Li6Ho(BO3)3 (P21/c): calculated and measured properties

Volume
- expt.: 9.96 Å³/atom (diffraction)
- calculated, r²SCAN: 9.76 Å³/atom